Computed values

With PET-OMAD-S (machine-learned potential), we obtain for ordered Ga0.2Al0.8N in #87 a formation energy of -1.14 eV per atom.

With r²SCAN, we obtain for CaF6FeIn in #149 a formation energy of -2.92 eV per atom.

Calculations on Ag2BaGa3 in #191 with vdW-DF3-opt1 yield a formation energy of -0.30 eV per atom.

With r²SCAN, we obtain for CaPdIn5 in P4/mmm a formation energy of -0.46 eV per atom.

With r²SCAN, we obtain for Ga2GeN4Zn in #82 a formation energy of -0.48 eV per atom.

Calculations on Ta5ZrC3 in P3m1 with MACE-MPA-0 (machine-learned potential) yield a formation energy of -0.61 eV per atom.

With HSE06, we obtain for Sc2RuFe in P4/mmm (remark: doubtful) a formation energy of -0.44 eV per atom.

Calculations on Pb4Zn2SnTe7 in R3m with PBEsol yield a formation energy of -0.27 eV per atom.

Calculations on Ba2MgSb2 in #36 with PBEsol yield a formation energy of -0.97 eV per atom.

Calculations on Ta2Rh in I4/mcm with MS-PBEl (remark: doubtful: it includes the strain energy of another functional's geometry) yield a formation energy of -0.32 eV per atom.

With HSE06, we obtain for AsGa4NP2 in #6 a formation energy of -0.34 eV per atom.

Calculations on ordered ScTa0.5Nb0.5O4 in #5 with r2SCAN+D3(BJ)-ATM (remark: doubtful: it includes the strain energy of another functional's geometry) yield a formation energy of -3.41 eV per atom.

Calculations on S4SrW in #88 with LDA yield a formation energy of -1.05 eV per atom.

With vdW-DF3-opt2, we obtain for MoTi2Zn in #123 a formation energy of -0.23 eV per atom.

Calculations on Ge2Ir in #225 with MS0 yield a formation energy of -0.31 eV per atom.

With PBEsol, we obtain for AuGaLaNi in #160 a formation energy of -0.56 eV per atom.

Calculations on AlCoPtTi in #216 with PET-OMat-S (machine-learned potential) (remark: not the ground state) yield a formation energy of -0.78 eV per atom.

Calculations on Na2AlGaSe4 in I-42m with TM yield a formation energy of -0.97 eV per atom.

Calculations on IrMnMoNi in #47 with MACE-MPA-0 (machine-learned potential) yield a formation energy of -0.16 eV per atom.

With HSE06, we obtain for MgCdVO4 in Cm a formation energy of -2.12 eV per atom.

With LDA, we obtain for ordered PbS0.75Se0.25Te in #156 (remark: doubtful: it includes the strain energy of another functional's geometry) a formation energy of -0.01 eV per atom.

Calculations on lautite (AsCuS) with PET-OMAD-S (machine-learned potential) yield a formation energy of -0.19 eV per atom. Experimentally, it has a formation enthalpy of -0.222 eV per atom (at 298 K, by electromotive force measurements).

Calculations on PtS2Te2Ti in #156 with r2SCAN+rVV10 yield a formation energy of -0.89 eV per atom.

With PET-MAD-S 1.6 (machine-learned potential), we obtain for BrHfI5Na2 in #107 a formation energy of -1.39 eV per atom.